Na4Mn7CoO16 [P2/m] by r²SCAN -> theoretical band gap on the k-point mesh, which may exceed the true gap (0 if below 0.1 eV) 0.49 eV
AlScInN3 [Imm2] by PET-MAD-S 1.6+D3(BJ) (machine-learned potential) -> formation energy -1.17 eV/atom
Sn2GeSe6 [P-31m], +2.4% biaxial strain in the (0001) plane by rev-vdW-DF2 -> E_strained − E_unstrained 9.159 meV atom⁻¹, average in-plane stress (σ_xx + σ_yy)/2 (tensile > 0) 2.254 GPa
orthorhombic InKOSe [Pmm2], uniaxially strained by -1.2% along [100] by LDA -> atomic volume 24.5 A^3/atom
rhombohedral AsGaInSb [R3m] by PBE -> compression modulus 47 GPa
rutile tungsten dioxide [P42/mnm] by LDA -> atomic volume 10.8 A^3/atom [observed: WO2 (P21/c): volume 11.09 Å³/atom (diffraction)]
tetragonal GeMoSi [I4mm], +3% equibiaxial strain in (001), other strain components zero by PBE -> mean nearest-neighbour (NN) spacing 2.647 Å, shortest bond length from Mo to its first coordination sphere 2.688 Å, maximum first-shell Mo–neighbour separation r_max 2.768 Å
trigonal AsB2GaN2 [P3m1] by PBEsol -> atomic volume 10.3 A^3/atom
monoclinic C4Ge4Si5Zr3 [Pm] by r²SCAN -> theoretical E_gap 0.00 eV
trigonal ordered WS0.5Se1.5 [P3m1], (0001)-plane biaxial strain: +0.75% by PBE+D3(BJ) -> theoretical E_gap 0.80 eV
molybdenum ditelluride, two-dimensional structure by HSE06 -> theoretical E_gap 1.53 eV
tetragonal Ag2AlInTe4 [I-4], (001)-plane biaxial strain: -0.8% by r²SCAN -> ε_⊥ (normal to the (001) plane) 1.086 %
anatase hafnium oxide by r²SCAN -> formation energy -3.90 eV/atom [observed: HfO2 (phase not stated): formation enthalpy -1113.5 kJ/mol (298 K)]
tetragonal GdIr2KS6 [P4/mmm], at 4 GPa by PBE (remark: doubtful) -> atomic volume 19.7 A^3/atom
chalcopyrite MgP2Sn by MACE-MPA-0 (machine-learned potential) (remark: without LO-TO splitting) -> maximum zone-center phonon frequency (no LO-TO splitting) 343 cm^-1
monoclinic MnSi2V [P21], -3.6% [010] uniaxial strain, lateral dimensions fixed by PBEsol -> theoretical E_gap 0.00 eV